DFT results

| compound | symmetry | system | functional | remark | net magnetic moment [μB/atom] | expt. |
|---|---|---|---|---|---|---|
| VS2 | - | sheet, on the lattice of WS2 | DFT (PBE) | - | 0.3 | - |
| Rb2Fe3HfF12 | C2/m | - | DFT (r2SCAN) | - | 0.2 | - |
| FeCoPtNi | Pmmm | +1.5% biaxial strain in the (001) plane, other dimensions held | WC | - | 1.4 | unstrained Fe0.25Co0.25Ni0.25Pt0.25 (alloy, Fm-3m): saturation moment per atom = 1.456 μB (50 K, isothermal magnetization curve) |
| Mg2TiMnO6 | P4/mmm | - | AM05 | not the ground state | 0.3 | - |
| TiZn2 | Fd-3m | started as Fd-3m | DFT (LDA) | - | 0.3 | - |
| NiPS3 | C2/m | +1% uniaxial strain along [100], other dimensions held | PBE+D3(BJ) | - | 0.0 | - |
| FeZnAsCl | Cm | +2.4% biaxial strain in the (001) plane, other dimensions held | PBE+D3(BJ) | - | 0.0 | - |
| B2 NiMn | Pm-3m | +1% biaxial strain in the (001) plane | DFT (PBE) | - | 2.2 | - |
| ZrMoS4 | P2/m | - | optB88-vdW | - | 0.0 | - |
| Li3Mn4CoO8 | C2/m | - | DFT (r2SCAN) | - | 0.3 | - |
| SnReS3Se | P3m1 | - | RPBE | - | 0.1 | - |
| La2RuAlO6 | P4/mmm | at 3 GPa | DFT (PBEsol) | - | 0.0 | - |
| Sr3Cr2O6 | R-3c | - | DFT (r2SCAN) | - | 0.0 | - |
| K3CuMnO4 | Cmcm | - | DFT (r2SCAN) | - | 0.4 | - |
| K2Mn2F7 | Imma | - | PBE+U | - | 0.8 | - |
| Ba2RuNbO6 | P4/mmm | +2% biaxial strain in the (001) plane | DFT (PBE) | - | 0.1 | - |
| MnNiAl | P6_3/mmc | +2% uniaxial strain along [1-100] | WC | - | 1.1 | - |
| CoFeNi6 | Fm-3m | - | DFT (PBEsol) | - | 1.0 | - |
| Sr2ZrRuO6 | Amm2 | at 2 GPa | WC | doubtful | 0.1 | - |
| LiMnO2 | P-1 | -3% biaxial strain in the (001) plane | hybrid DFT (HSE06) | - | 0.0 | - |
| NaLiFe4O6 | P-3m1 | - | DFT (LDA) | - | 1.5 | - |
| InSbNi2O6 | R3 | -3% biaxial strain in the (0001) plane | DFT (PBEsol) | - | 0.0 | - |
| Sr2FeOsO6 | P4/mmm | P4/mmm order with 33% unlike pairs | DFT (PBE) | doubtful | 0.5 | - |
| ReCoCuPb | F-43m | on the lattice of MnCoCuPb | DFT (PBE) | - | 0.7 | - |
| EuPd2Sn2 | P4/nmm | - | DFT (PBEsol) | - | 1.4 | - |
| ErVC2 | R-3m | - | DFT (r2SCAN) | - | 0.7 | - |
| Fe4SbP | P4mm | on the lattice of Fe4AsP | revPBE | - | 0.0 | - |
| Ti2YScO6 | P3m1 | - | DFT (PBE) | - | 0.2 | - |
| WTa5Cr2N8 | C2/m | spins ferromagnetic | DFT (PBEsol) | - | 0.1 | - |
| SrCa3CrO6 | C2/c | - | DFT (r2SCAN) | - | 0.2 | - |
| MnBr2 | C2/m | at 1.5 GPa | DFT (r2SCAN) | - | 0.0 | - |
| Fe | I4/mmm | -1% biaxial strain in the (001) plane | SCAN | - | 0.0 | Fe (bct, I4/mmm): saturation moment per atom = 2.2 μB (40 K, 0.8 nm film on MgO(001), Au capped, polarised neutron reflection) |